Simulation summary

Compound  Symmetry  Method  Remark  Result  observed
Mn12Th2P7  P-6  r2SCAN meta-GGA  -  average volume of thorium atoms by Bader partitioning 20.2 Å³; average volume of manganese atoms by Bader partitioning 11.5 Å³; average volume of phosphorus atoms by Bader partitioning 18.1 Å³  -
V6CoBa7O21Cl4  Cmcm  r²SCAN+U  -  volume per atom 16.9 Å³ per atom  -
Ba3In2Ge2  Immm  r2SCAN meta-GGA  -  unscreened free-electron (Drude) plasma energy 2.04 eV; smallest eigenvalue of the unscreened plasma frequency tensor 0.65 eV; position of the lowest plasmon resonance 10.00 eV; onset of interband transitions 0.37 eV; solar energy absorption of an opaque layer 58 %; daylight transmission at 10 nm thickness 28 %  -
Zn2AuLa8  C2/m  r2SCAN meta-GGA  metallic, and in good metals electrons carry most of the heat  bulk modulus divided by modulus of rigidity 2.74; speed of sound (longitudinal) 2.83 km/s; transverse sound velocity 1.40 km/s; Debye sound velocity vD 1.57 km/s; Debye temperature (ΘD) 148 K; minimum lattice contribution to the thermal conductivity 0.32 W m-1 K-1  -
CuPd2Nb  I4/mmm  r2SCAN meta-GGA  -  ΔHf -0.29 eV/atom  -
AgIrCa2  P4/mmm  r2SCAN meta-GGA  -  ε2^inter(0.5 eV) 42; ε2^inter(0.75 eV) 38; ε2^inter(1 eV) 41; ε2^inter(1.25 eV) 38; ε2^inter(1.5 eV) 30; ε2^inter(2 eV) 11  -
MnCuSrSe3  P2_1/m  r2SCAN meta-GGA  -  abs(CQ) for Cu 9.29 MHz; highest zero-field quadrupole resonance frequency of the Cu nuclei 5.06 MHz; main component Vzz of the EFG tensor at Mn 0.68 ×10²¹ V/m²; Mn-site field-gradient asymmetry parameter 0.81; abs(CQ) for Mn 5.44 MHz; highest zero-field quadrupole resonance frequency of the Mn nuclei 1.48 MHz  -
BaLiSbS3  Pbam  r²SCAN+rVV10  -  number of electrons in occupied 5p states per Ba atom 6.0; mean energy of the filled barium 5p states measured from the valence band edge -11.96 eV; number of electrons in occupied 5s states per Sb atom 1.7; mean energy of the filled antimony 5s states measured from the valence band edge -8.17 eV; number of electrons in occupied 5p states per Sb atom 2.6; number of electrons in occupied 3p states per S atom 5.0  -
Pt2Rh  Cmcm  r2SCAN meta-GGA  -  450 nm reflectance 72 %; 550 nm reflectance 76 %; 633 nm reflectance 77 %; 650 nm reflectance 77 %  -
cobaltous oxide  R-3m  r²SCAN+U  -  volume per atom 9.7 Å³ per atom  CoO (Fm-3m): volume = 9.71 Å³/atom (diffraction)
Ga2RaSe4  Cccm  r²SCAN+rVV10  -  energy above the convex hull 0.0 meV/atom; cohesive energy (E_coh) 3.89 eV/atom; mass per unit volume 5.39 g cm⁻³; formation energy per atom including spin-orbit coupling -1.243 eV/atom  -
C12H13Cl3N4O  P-1  r²SCAN+rVV10  -  number of electrons in occupied 2p states per N atom 2.9; mean energy of the filled nitrogen 2p states measured from the valence band edge -5.32 eV; number of electrons in occupied 3p states per Cl atom 4.9; mean energy of the filled chlorine 3p states measured from the valence band edge -4.27 eV  -
Ga3Mg9Ca  C2/m  r2SCAN meta-GGA  -  maximum ρλ over the transport axes 17.7 ×10⁻¹⁶ Ω m²  -
VAg2LiS4  I-42m  r2SCAN meta-GGA  -  volume per atom 21.7 Å³ per atom  -
CrHf2B6  P6/mmm  r2SCAN meta-GGA  -  elastic modulus c11 603 GPa; elastic modulus c12 72.3 GPa; elastic modulus c13 100 GPa; elastic modulus c33 431 GPa; elastic modulus c44 213 GPa  -
AlCe5  P6/mmm  r2SCAN meta-GGA  -  real relative permittivity (n² − k²) at 633 nm -6.9; optical dielectric constant (imaginary part, 633 nm) 32  -
InMg3Y2  Fmmm  r2SCAN meta-GGA  -  average Bader charge of Y 1.20 e; average Bader charge of In -2.59 e  -
PmAsO4  I4_1/amd  HSE06 hybrid DFT  4f levels left out  theoretical electronic band gap 6.08 eV  -
Ag3RbTe2  C2/m  r²SCAN+rVV10  -  dNN(Ag–Te) 2.74 angstrom; dNN(Rb–Te) 3.67 angstrom  -
zirconium(II) chloride  P-1  r²SCAN+rVV10  -  dNN(Zr–Cl) 2.48 angstrom  -
Ba2Pt4InBi3  P-4m2  r²SCAN+rVV10  -  CIE 1976 lightness 77; a* 4; b* value 12; C* value in CIELAB color space 12  -
Au4Sr3Si4  Immm  r2SCAN meta-GGA  -  volume per atom 22.3 Å³ per atom  -
TlInCr2O8·2H2O  C2/m  HSE06 hybrid DFT  -  theoretical direct band gap 3.34 eV; theoretical band-gap energy (incl. SOC) 3.25 eV; theoretical spin-orbit-corrected direct band-gap energy 3.31 eV  -
GaRh3Ti2  P-3m1  r2SCAN meta-GGA  -  volume-normalised absorption cross-section of a small spherical particle in water over 400–700 nm 8.9 μm²/μm³; volume-normalised absorption cross-section of a small spherical particle in water over 700–1350 nm 5.6 μm²/μm³  -